DFT results

With revPBE, we obtain for NbSi2V [Pmmm] (on the lattice of ZrNbSi2) a density of states within about 0.2 eV of the Fermi energy of 0.765 states/eV per atom and a Fermi-surface average of vF of 4.640 10⁵ m/s.
Calculations on GeSiTa [I4mm] (on the lattice of WGeSi) with RPBE yield a density of states within about 0.2 eV of the Fermi energy of 0.273 states/eV per atom.
Calculations on Ni2CN [P4/mmm] with r²SCAN yield a density of states within about 0.2 eV of the Fermi energy of 0.743 states/eV per atom and a Fermi-surface average of vF of 3.725 10⁵ m/s.
Calculations on ordered TaGa0.5Al0.5 [Cmmm] with GGA-PBE yield a density of states within about 0.2 eV of the Fermi energy of 0.407 states/eV per atom and a Fermi-surface average of vF of 5.540 10⁵ m/s.
Calculations on C2NbSi [P3m1] with GGA-PBEsol yield a density of states within about 0.2 eV of the Fermi energy of 0.226 states/eV per atom.
Calculations on AgGaSeTe [Cm] (-1.6% uniaxial strain along [001]) with GGA-PBEsol yield a density of states within about 0.2 eV of the Fermi energy of 0.424 states/eV per atom, a Fermi-surface average of vF of 6.818 10⁵ m/s, an E_strain of 0.838 meV atom⁻¹ and an axial stress under uniaxial loading (tensile positive) of -0.575 GPa.
Calculations on C3Ge2Pb5 [P3m1] (at 4.5 GPa) with r²SCAN yield a density of states within about 0.2 eV of the Fermi energy of 0.265 states/eV per atom.
With r²SCAN, we obtain for Al2CoCu [R3m] a density of states within about 0.2 eV of the Fermi energy of 0.378 states/eV per atom, a Fermi-surface average of vF of 5.401 10⁵ m/s, a spin polarization P close to the Fermi level of -4.85 % and a largest local spin magnetic moment μ_spin of 1.600 μ_B.
With GGA-PBEsol, we obtain for Ti2HfCN2 [I4/mmm] (-4.5% uniaxial strain along [001]) a density of states within about 0.2 eV of the Fermi energy of 0.336 states/eV per atom, an E_strain of 47.43 meV atom⁻¹ and an axial stress under uniaxial loading (tensile positive) of -35.36 GPa.
With GGA-PBEsol, we obtain for Al3Ir2Rh [P4/mmm] (remark: doubtful) a density of states within about 0.2 eV of the Fermi energy of 0.242 states/eV per atom.
With GGA-PBE, we obtain for GeNi2PtSi4 [P2/m] a density of states within about 0.2 eV of the Fermi energy of 0.358 states/eV per atom.
With GGA-PBE, we obtain for iron palladium (FePd) [C2/m] a density of states within about 0.2 eV of the Fermi energy of 0.690 states/eV per atom, a Fermi-surface average of vF of 3.725 10⁵ m/s, a spin polarization P close to the Fermi level of -61.38 % and a largest local spin magnetic moment μ_spin of 2.940 μ_B. When FePd (P4/mmm) is measured, the ordered moment is 3.01 μB (powder, for Fe, neutron diffraction at room temperature).